Q: What does PBE give for MgNiB in No. 180?
A: The largest spin moment on one atom is 0.000 μB.

Task: estimate the r²SCAN result for Lu2MnPtO6 in P21/c.
Answer: largest spin moment on one atom 4.380 μB

Task: estimate the PW91 result for Ba₂MnMoO₆ in No. 225.
Answer: largest spin moment on one atom 3.405 μB
In experiments on it, the ordered moment is 4.04 μB (cubic rock-salt-ordered double perovskite, powder, for Mn, neutron diffraction).

Q: What does LDA give for CdMnTi2O6 in R3 (+1.5% biaxial strain in the (0001) plane, other dimensions held)?
A: The largest spin moment on one atom is 4.661 μB.